LiCaCrF6 (No. 163) by PBE+U => unit cell dimension a 5.182 Å, c 9.895 Å [expt.: a = 5.095, c = 9.72 Å (LiCaAlF6 type)]
InAlPAs (No. 160) by DFT (PBEsol) => unit cell dimension a 4.073 Å, c 20.08 Å, crystallographic density Dx 4.277 g/cc, nearest-neighbor distance averaged over all atoms 2.470 Å, d_min(Al–first shell) 2.442 Å, longest center-to-vertex distance in the Al coordination polyhedron 2.447 Å
TaW6 (No. 139) by DFT (PBE) => unit cell dimension a 3.198 Å, c 22.46 Å, crystallographic density Dx 18.56 g/cc, nearest-neighbor distance averaged over all atoms 2.758 Å, d_min(W–first shell) 2.749 Å, longest center-to-vertex distance in the W coordination polyhedron 2.804 Å
ε-Ti2N (No. 136), -2.4% biaxial strain in the (001) plane by DFT (r2SCAN) => unit cell dimension a 4.824 Å, c 3.066 Å, crystallographic density Dx 5.108 g/cc, nearest-neighbor distance averaged over all atoms 2.021 Å, d_min(Ti–first shell) 2.021 Å, longest center-to-vertex distance in the Ti coordination polyhedron 2.070 Å [expt.: unstrained Ti2N (P42/mnm): density 4.91 g/cm³ (X-ray density); unstrained Ti2N (rutile, P42/mnm): a = 4.945, c = 3.034 Å]
Ti4MoC5 (No. 166) by DFT (PBE) => unit cell dimension a 3.060 Å, c 37.74 Å, crystallographic density Dx 5.655 g/cc, nearest-neighbor distance averaged over all atoms 2.164 Å
L10 PtZn by DFT (PBE) => unit cell dimension a 2.875 Å, c 3.538 Å, crystallographic density Dx 14.79 g/cc, nearest-neighbor distance averaged over all atoms 2.695 Å, d_min(Zn–first shell) 2.695 Å, longest center-to-vertex distance in the Zn coordination polyhedron 2.875 Å [expt.: a = 2.864, c = 3.51 Å (diffraction)]
CoNi2F6 (No. 136) by PBE+U => unit cell dimension a 4.725 Å, c 9.408 Å
BaFePO5 (No. 5) by PBE+U => unit cell dimension a 12.94 Å, cell length b 7.494 Å, c 7.618 Å, cell angle beta (conventional cell) 90.00 degrees
CdMgTe2 (No. 156) by DFT (PBEsol) => unit cell dimension a 4.576 Å, c 7.463 Å, crystallographic density Dx 4.810 g/cc, nearest-neighbor distance averaged over all atoms 2.796 Å, d_min(Mg–first shell) 2.786 Å, longest center-to-vertex distance in the Mg coordination polyhedron 2.798 Å
VNbO4 (No. 65) by DFT (PBEsol) => unit cell dimension a 6.568 Å, cell length b 6.659 Å, c 2.955 Å, crystallographic density Dx 5.340 g/cc, nearest-neighbor distance averaged over all atoms 1.972 Å
Sc3In3AlN7 (No. 8) by DFT (r2SCAN) => unit cell dimension a 13.94 Å, cell length b 3.197 Å, c 7.817 Å, crystallographic density Dx 6.199 g/cc, nearest-neighbor distance averaged over all atoms 2.202 Å, cell angle beta (conventional cell) 111.7 degrees
Ag6STeI2 (No. 5), -0.75% uniaxial strain along [001] by DFT (PBE) => unit cell dimension a 7.174 Å, cell length b 7.394 Å, c 10.13 Å, crystallographic density Dx 6.555 g/cc, nearest-neighbor distance averaged over all atoms 2.688 Å, d_min(Ag–first shell) 2.539 Å